First-principles data

Ag6Cl5I [Cmmm, #65]
functional: PBE+D3(BJ)
remark: doubtful: it includes the strain energy of another functional's geometry
heat of formation: -0.45 eV per atom

NiFeBAs [Pm, #6], P = 6 GPa
functional: GGA-PBEsol
net magnetization: 0.15 μ_B/atom

4H-lead iodide
functional: HSE06
calculated lowest direct band-gap energy E_dir: 2.839 eV
measured: PbI2 (P63mc): band gap 2.44 eV (nanostructure, 27 nm, band-edge photoluminescence peak wavelength)

α-MnS [Fm-3m]
functional: PET-OMat-S (machine-learned potential)
remark: not the ground state
bulk modulus K: 62 GPa
measured: bulk modulus 74 GPa (powder, X-ray diffraction in a diamond anvil cell)

tetragonal silver iodide, +3% (001) biaxial strain, out-of-plane dimension fixed
functional: PBE+D3
softest optical mode frequency at q = 0 (negative if unstable): -32.57 cm-1

TiWO5 [I4mm], at 16 GPa
functional: PET-OMAD-S (machine-learned potential)
volume: 14.8 Å³/atom

YPaO4 [I41/amd], +3% biaxial strain in the (001) plane
functional: GGA-PBEsol
me*: 2.31 m_e

ZrTaTi2Si4 [Cmmm]
functional: PET-OMAD-S (machine-learned potential)
volume: 15.4 Å³/atom

InGa2Al2As5 [Cm], +1% biaxial strain in the (001) plane
functional: GGA-PBE
calculated lowest direct band-gap energy E_dir: 0.481 eV

Sr2ZrTiO6 [I4/m], -3% biaxial strain in the (110) plane
functional: GGA-PBEsol
remark: doubtful: the result may have an error that comes from the set-up or the analysis
me*: 0.76 m_e

ZnSiO3 (zinc metasilicate) [Imm2, #44], -2% (010) biaxial strain
functional: PET-OMat-S (machine-learned potential)
E_strain: 11.95 meV atom⁻¹
mean in-plane normal stress in the tension-positive convention: -11.04 GPa

HfTiO4 (hafnium titanate) [R-3m, #166]
functional: r²SCAN
heat of formation: -3.45 eV per atom
measured: HfTiO4 (orthorhombic alpha-PbO2 type, disordered, Pbcn): formation enthalpy -2034 kJ/mol (powder, 298 K, oxide-melt solution calorimetry with tabulated oxide enthalpies)

ScCrO3 (scandium chromite) [R3c, #161], non-spin-polarized
functional: PBE+U
remark: doubtful: it includes the strain energy of another functional's geometry
total energy with respect to the ferromagnetically initialized calculation: 2743 meV per Cr atom

MnFe2 intermetallic [P-3m1, #164], -2% (0001) biaxial strain
functional: GGA-PBEsol
DOS near EF (about ±0.2 eV): 1.171 states/eV per atom
spin polarization around the Fermi energy: 50.48 %
maximum spin magnetic moment on a single atom: 2.052 μB
mean in-plane normal stress in the tension-positive convention: -11.46 GPa

Cd2SSe [P3m1, #156]
functional: PET-OMAD-S (machine-learned potential)
softest optical mode frequency at q = 0 (negative if unstable): 36.45 cm-1

K2La2Ti3O10 (potassium lanthanum titanium oxide) [I4/mmm, #139]
functional: GGA-PBE
a-axis lattice constant: 3.908 Å
lattice parameter c: 30.05 Å
volumetric mass density: 4.772 g/cm^3
mean distance to the closest neighbouring atom: 2.082 Å
min. Ti–1NN distance: 1.760 Å
maximum distance from Ti to its first-shell neighbors: 1.954 Å
measured: a = 3.877, c = 29.824 Å (Ruddlesden-Popper type)